In3BAsSb3 (R3m); r²SCAN (remark: without LO-TO splitting); highest Γ-point phonon frequency 523 1/cm
AuSnIn2 intermetallic (Pm); WC; calculated band-gap energy 0.0 eV
AuPb (P21/m); PET-OMat-S (machine-learned potential) (remark: without LO-TO splitting); highest Γ-point phonon frequency 97 1/cm
Y3FeZn2 intermetallic (P4/mmm); PET-OMat-S (machine-learned potential); frequency of the lowest Γ-point optical mode (negative values denote imaginary frequencies) 51.76 1/cm
zinc scandium indium nitride ZnSc2InN (P4/mmm); MACE-MPA-0 (machine-learned potential) (remark: without LO-TO splitting); highest Γ-point phonon frequency 327 1/cm
AgGe (Cmcm); HSE (remark: doubtful); average electron speed at the Fermi level 8.970 10⁵ m/s
ordered Ga0.25Al0.75As0.5Sb0.5 (P3m1); PET-MAD-S 1.6 (machine-learned potential) (remark: without LO-TO splitting); highest Γ-point phonon frequency 360 1/cm
ordered Na0.5Rb0.5BiS2 (C2); GGA-PBEsol; average volume per atom 28 Å^3/atom
calcium hafnium sulfide Ca6HfS8 (Fm-3m); PET-OMat-S (machine-learned potential); enthalpy of formation -2.1 eV/atom
Ti4RhAg (P4/mmm); GGA-PBEsol; bulk modulus K 146 GPa
ZrRh3 intermetallic (Pm-3m), same cell size and shape as TiRh3; vdW-DF3-opt2; frequency of the lowest Γ-point optical mode (negative values denote imaginary frequencies) 186.7 1/cm
Mg3BN3 (P63/m), at a pressure of 3 GPa; PET-OMAD-S (machine-learned potential); direction-averaged lattice contribution to the thermal conductivity at 300 K 17.16 W/m·K; in-plane (⊥ c) lattice thermal conductivity at 300 K 15.42 W/m·K; lattice thermal conductivity κL along c at 300 K 20.65 W/m·K; average lattice thermal conductivity of the isotopically pure crystal at 300 K 17.76 W/m·K
CoIn intermetallic (Pm-3m); r²SCAN; ρ_calc 9.607 g/cm^3; mean nearest-neighbor separation 2.692 Å; cell length a 3.108 Å; average of the 8 shortest interatomic distances from the Co site 2.692 Å
copper arsenide Cu2As (P4/nmm); GGA-PBEsol; c-axis resistivity–mean free path product 12.31 10⁻¹⁶ Ω m²
antifluorite Li2O, (110) in-plane biaxial strain of -3%; PET-OMat-S (machine-learned potential); strain energy per atom 9.504 meV/atom; mean biaxial stress (tension positive) -6.362 GPa
AgGaTe2 (R-3m); r2SCAN+D4; average volume per atom 24 Å^3/atom [lab value: AgGaTe2 (I-42d): volume 29.51 Å³/atom (diffraction)]
IrTeS2 (C2/m); HISS; calculated band-gap energy 0.0 eV
Hg2GeTe4 (I-4); r2SCAN+rVV10; calculated min. direct gap 0.447 eV [lab value: band gap 0.4 eV (polycrystal, Goldsmid-Sharp estimate from the measured Seebeck maximum)]
Hf3SSe2Te3 (P3m1); rVV10; bulk modulus K 32 GPa
ordered SrSe0.5Te0.5 (R-3m); r²SCAN; enthalpy of formation -2.2 eV/atom
iridium silicide Ir3Si2 (P-3m1); PET-OMAD-S (machine-learned potential); elastic constant C44 117.4 GPa; ν_VRH 0.325; longitudinal wave velocity of the polycrystalline aggregate 4.972 km/s; S-wave velocity of the polycrystalline material 2.530 km/s; Debye temperature from elastic constants 350.1 K
CoNi8 intermetallic (I4/mmm); GGA-PBEsol; total magnetic moment per atom 0.8 μB/atom
chalcostibite CuSbS2 (Pnma), +0.5% uniaxial deformation along [001]; DD-RSH-CAM; calculated min. direct gap 1.714 eV [lab value: unstrained CuSbS2 (orthorhombic chalcostibite, Pnma): smallest direct gap 1.41 eV (powder, UV-VIS-NIR diffuse reflectance)]
SiBiTe3 (P-31m); rVV10 (remark: without LO-TO splitting); highest Γ-point phonon frequency 464 1/cm
RuPt2Al4 (R-3m), -1% uniaxial strain along [0001]; r²SCAN; cell length a 4.224 Å; lattice constant c 20.39 Å; ρ_calc 9.472 g/cm^3; mean nearest-neighbor separation 2.531 Å; minimum first-shell distance around Ru 2.606 Å; longest center-to-vertex distance in the Ru coordination polyhedron 2.968 Å
potassium lead fluoride K2PbF6 (P-3m1); HSE; enthalpy of formation -2.5 eV/atom
Ti3Pt2Al intermetallic (P4/mmm); r²SCAN; ρ_calc 9.993 g/cm^3; mean nearest-neighbor separation 2.777 Å; cell length a 2.814 Å; lattice constant c 11.77 Å; average of the 12 shortest interatomic distances from the Al site 2.834 Å
PoO2 (Fm-3m); SOGGA (remark: without LO-TO splitting); highest Γ-point phonon frequency 458 1/cm
hexagonal WN (P-6m2), (10-10) in-plane biaxial strain of +2%; HSE (remark: without LO-TO splitting); highest Γ-point phonon frequency 452 1/cm
CaHgI2 (R-3m), +4.5% biaxial strain in the (11-20) plane; r2SCAN0; calculated min. direct gap 5.279 eV
calcium copper antimonide Ca2Cu3Sb (R-3m), same cell size and shape as Ca2Pd3Sb; GGA-PBEsol; c-axis resistivity–mean free path product 10.28 10⁻¹⁶ Ω m²
Cu4TiTeS3 (Cm); r²SCAN; enthalpy of formation -0.6 eV/atom